crystal  space group  case  theory  remark  result  expt.
ordered In$_{0.375}$Ga$_{0.375}$Al$_{0.25}$Sb  R3m  -  PET-OMAD-S (machine-learned potential)  -  bulk modulus 45 GPa  -
La$_{3}$YS$_{6}$  P3m1  -  SCAN0  -  calculated smallest valence-to-conduction band gap at the same k-point 4.077 eV  -
ilmenite-type NiTiO$_{3}$  -  uniaxial strain ε = +4.5% along [1$\bar{1}$00]  DFT (r2SCAN)  not the ground state  magnetic moment 0.40 μB per atom  unstrained NiTiO3 (R-3): saturation moment per atom = 0.446 μB (in a saturating field, 1.5 K, pulsed-field magnetisation)
rock-salt NaCl  -  -  hybrid DFT (HSE06)  -  calculated energy gap 6.55 eV  band gap = 8.5 eV (rock-salt, approximate)